Simulation summary

Fe2Pd6Au in Fmmm, spins alternating (110) planes
functional: r2SCAN
net moment: 0.00 μB per atom

tetragonal tin(II) oxide, +1.2% strain applied along the [110] axis
functional: r2SCAN+D3(BJ)
volume: 17.4 Å³ per atom
expt.: unstrained SnO (P4/nmm): volume = 17.46 Å³/atom (diffraction)

orthorhombic MnRuZn4 in Immm
functional: PBEsol+DMFT
remark: not the ground state
largest lasting moment of a d shell in the paramagnet: 3.380 μB
largest instantaneous moment of a d shell: 3.528 μB

rhombohedral Y6WS12 in R-3
functional: HSE06
mean electron mass: 0.83 electron masses

monoclinic WSb4 in C2/c
functional: PBEsol
remark: without LO-TO splitting
top optical phonon: 209 cm⁻¹

Ti3VS3Se5 in P3m1
functional: rev-vdW-DF2
energy of formation: -1.03 eV per atom

monoclinic InGa4P2N2Sb in Cm, 5 GPa
functional: r2SCAN
lattice constant a: 12.31 Å
lattice constant b: 3.664 Å
lattice constant c: 9.107 Å
density: 5.669 g/cm³
mean distance to the nearest neighbour: 2.107 Å
shortest distance from Sb to its first shell of neighbours: 2.549 Å

monoclinic ordered Sn1.5Si1.5N4 in C2, +1.5% strain applied along the [001] axis
functional: LDA
computed smallest direct gap: 1.692 eV

tetragonal ZrSiSe4 in I41/a
functional: PBEsol
energy of formation: -0.72 eV per atom

hexagonal WTa3Se8 in P-6m2
functional: HSEsol
computed band gap: 0.00 eV

tetragonal Al3Sc2In2N7 in I4/mmm, biaxially strained by -1.5% in the (001) plane
functional: PBEsol
hole mass (harmonic mean over directions): 0.496 m_e
energy relative to the unstrained cell: 6.015 meV/atom
mean in-plane stress, positive in tension: -6.142 GPa

tetragonal SrCu2Se4 in I41/a
functional: LAK
remark: doubtful: it includes the strain energy of another functional's geometry
energy of formation: -0.68 eV per atom

trigonal SiBi4Te7 in P-3m1
functional: LDA
hole mass (harmonic mean over directions): 0.128 m_e

rhombohedral Ti2Ni5 in R-3m
functional: PBEsol
density of states within about 0.2 eV of the Fermi level: 1.457 states/eV per atom
spin polarisation near the Fermi level: -52.55 %
largest spin moment on one atom: 0.673 μB

TiNi2Al5 in I4/mmm
functional: EAM (force field)
remark: doubtful: it relaxed to a cell whose proportions differ from the given one's by over 8%
bulk modulus: 72 GPa

hexagonal TiPt3SiGe in P-6m2
functional: MACE-MPA-0 (machine-learned potential)
volume: 15.2 Å³ per atom